## MnFeAl2 (P4/mmm), biaxial ε∥ = -1%, (100) plane
MACE-MPA-0 (machine-learned potential) results
remark: without LO-TO splitting
top zone-centre optical mode: 315 1/cm

## SrZrPd2 (P4/mmm), biaxial ε∥ = -0.5%, (001) plane
GGA-PBEsol results
remark: doubtful: the k-mesh, or the interpolation on it, may be too coarse; without LO-TO splitting
top zone-centre optical mode: 181 1/cm

## B2 PdCu (Pm-3m), biaxial ε∥ = -0.5%, (111) plane
LDA results
remark: without LO-TO splitting
top zone-centre optical mode: 236 1/cm

## Sc4SnN2Se (P-6m2)
MACE-MPA-0 (machine-learned potential) results
remark: without LO-TO splitting
top zone-centre optical mode: 390 1/cm

## CaAuZn2Si (I4mm), -2.4% [100] uniaxial strain
r²SCAN results
remark: without LO-TO splitting
top zone-centre optical mode: 335 1/cm

## Nb5V (C2/m)
r²SCAN results
remark: without LO-TO splitting
top zone-centre optical mode: 199 1/cm

## chalcopyrite ZnGeSb2
GGA-PBEsol results
remark: without LO-TO splitting
top zone-centre optical mode: 222 1/cm

## Rh2In2Sn (P-3m1)
HSEsol results
remark: without LO-TO splitting
top zone-centre optical mode: 206 1/cm

## LaIr3Pt2 (P6/mmm)
r²SCAN results
remark: without LO-TO splitting
top zone-centre optical mode: 210 1/cm

## Pt2AgAu (P2/m)
HSE results
remark: without LO-TO splitting
top zone-centre optical mode: 198 1/cm

## romarchite (tin(II) oxide), -1% [110] uniaxial strain
r2SCAN+D3(BJ) results
remark: without LO-TO splitting
top zone-centre optical mode: 497 1/cm

## chalcopyrite CdGeAs2 (I-42d), +1.5% uniaxial strain along [110]
MACE-MPA-0+D3(BJ) (machine-learned potential) results
remark: without LO-TO splitting
top zone-centre optical mode: 251 1/cm
observed: unstrained CdGeAs2 (I-42d): highest zone-centre phonon 273.7 cm⁻¹ (room-temperature micro-Raman)